Q: What does AM05 give for Cr3C2 [Pnma]?
A: The magnetization M is 0.0 μB per atom.

Task: estimate the BLYP result for spinel LiTi$_{2}$O$_{4}$ [Fd$\bar{3}$m].
Answer: lattice constant a 8.521 Å
Experimentally, it has a = 8.403 Å (normal spinel, powder x-ray diffraction).

Q: What does rVV10 give for perovskite YTiO$_{3}$?
A: The magnetization M is 0.2 μB per atom.
Measurements on YTiO3 (Pnma) find a saturation moment per atom of 0.166 μB (single crystal).

Task: estimate the PBE0 result for rutile SnO2 [P42/mnm].
Answer: static dielectric constant κ 11
In experiments on it, the static permittivity is 14 (cassiterite, natural mineral, dielectric-liquid separation method).